- Cs2InF5 in P4/mmm: vdW-DF2 theoretical lowest direct bandgap 4.590 eV
- Ca2CrVO6 in C2/m, on the lattice of Ca2CrTaO6: HSE theoretical E_gap 2.09 eV
- BiO2 in P42/mnm: HSE theoretical E_gap 0.00 eV; vs lab value: BiO2 (C2/c): optical gap 2.0 eV (at an unstated temperature)
- Zr6InSi in P-6m2: GGA-PBEsol R at 589 nm 56.98 %, refractive index at 589 nm 3.146, optical extinction coefficient at a wavelength of 589 nm 3.473, refractive index at 193 nm 1.372, optical extinction coefficient at a wavelength of 193 nm 2.465
- L10 VIr in P4/mmm: r²SCAN single-crystal elastic constant C13 224.7 GPa, single-crystal elastic constant C33 450.0 GPa, single-crystal elastic constant C44 154.0 GPa, Poisson's ratio νH in the Hill approximation 0.314, polycrystalline longitudinal sound velocity 5.630 km/s, S-wave velocity of the polycrystalline material 2.932 km/s
- AlSi4Mo5 in P4/mmm: DFT-LDA (remark: doubtful: it includes the strain energy of another functional's geometry) E_form -0.12 eV atom⁻¹
- CuNCO in Cm: rVV10 Debye temperature from elastic wave velocities 188.4 K
- WMoS3Se, sheet, +2% uniaxial strain in its plane, at right angles to a shortest lattice vector: WC (remark: doubtful) CBM depth below vacuum 4.35 eV
- YMnCuAs2 in I-4m2: GGA-PBEsol (remark: not the ground state) E_form -0.57 eV atom⁻¹
- Ti3SbO2 in P-3m1: optB88-vdW DOS near EF (about ±0.2 eV) 0.858 states/eV per atom
- ordered AgAl0.25Ga0.75Se2 in C2, on the lattice of Ag4AlGa3S8: HSE mean nearest-neighbour distance 2.367 Å, average of the 4 shortest interatomic distances from the Se site 2.428 Å
- Cd2Hg3ZnTe6 in Cm, at 4 GPa: Stillinger-Weber (force field) average volume per atom 30.3 A^3/atom